Simulation summary

Cu4O3 [I41/amd] by r²SCAN0 → calculated minimum direct band gap 3.75 eV; vs measured: Cu4O3 (tetragonal paramelaconite, I41/amd): smallest direct gap = 1.65 eV (film, UV-vis transmittance and reflectance)
Fe2(SeO3)3 [P63/m] by r²SCANh → Fe spin magnetic moment ms 3.94 μ_B